First-principles data

4H-silicon carbide in P6_3mc
functional: HSE06 hybrid DFT
calculated smallest direct gap: 4.415 eV
expt.: SiC (cubic, F-43m): smallest direct gap 6.0 eV (300 K)

half-Heusler TiPtGe in F-43m
functional: GW (G0W0 from PBE)
calculated smallest direct gap: 2.313 eV

monoclinic Sn2Ge2SeTe3 in Pm
functional: DFT-LDA
remark: doubtful: the gap is so narrow that the bands may be crossed or inverted
calculated smallest direct gap: 0.377 eV

monoclinic Ge6SSe2Te3 in C2/m, at 1.5 GPa
functional: vdW-DF-cx
calculated smallest direct gap: 0.235 eV

hexagonal tungsten disulfide in P6_3/mmc, +1.5% uniaxial strain along [1-100], other dimensions held
functional: DFT (PBE)
calculated smallest direct gap: 1.785 eV
expt.: WS2 (P63/mmc): smallest direct gap 1.97 eV (roughly, as the A exciton's energy, at an unstated temperature, by spectroscopic ellipsometry, on exfoliated multilayer flakes)

baddeleyite-type titanium dioxide in P2_1/c
functional: r2SCAN meta-GGA
calculated smallest direct gap: 2.709 eV
expt.: TiO2 (anatase, I41/amd): smallest direct gap 3.98 eV (experiment quoted from earlier work)

monoclinic lithium carbonate, -0.75% biaxial strain in the (100) plane
functional: HSE06@PBE
calculated smallest direct gap: 7.377 eV
expt.: unstrained Li2CO3 (C2/c): optical gap 7.5 eV (roughly, between 7.1 and 7.6 eV by the onset's assumed shape, at 295 K, by reflection electron energy loss spectroscopy)

monoclinic ordered Rb0.5Li0.5F in C2/c, +2.4% uniaxial strain along [100]
functional: HSE06@PBE
calculated smallest direct gap: 8.585 eV

hexagonal InGa2N3 in P6_3mc
functional: GLLB-SC
calculated smallest direct gap: 1.206 eV

orthorhombic BeCd2HgSe4 in Pmm2
functional: GLLB-SC
calculated smallest direct gap: 1.251 eV

monoclinic ordered Ge0.25Si0.75O2 in C2/m, +2% uniaxial strain along [001]
functional: HSE06 hybrid DFT
calculated smallest direct gap: 5.763 eV

trigonal ordered In0.5Ga0.5N in P3m1, at 6 GPa
functional: HSE06@PBE
calculated smallest direct gap: 1.346 eV
expt.: In0.5Ga0.5N (alloy, wurtzite, P63mc): band gap 1.75 eV (film, 295 K, optical absorption)

hexagonal PbSrSn2O6 in P-6m2
functional: DFT-LDA
calculated smallest direct gap: 2.463 eV

MgScGaO4 in R3m
functional: DFT (PBEsol)
calculated smallest direct gap: 3.279 eV

ZrPtSe4 in P2/m
functional: rev-vdW-DF2
remark: doubtful: the gap is so narrow that the bands may be crossed or inverted
calculated smallest direct gap: 0.463 eV

gallium phosphide, +1.5% shear strain between [110] and [001]
functional: GW (G0W0 from PBE)
calculated smallest direct gap: 2.605 eV
expt.: unstrained GaP (F-43m): smallest direct gap 2.9 eV (0 K)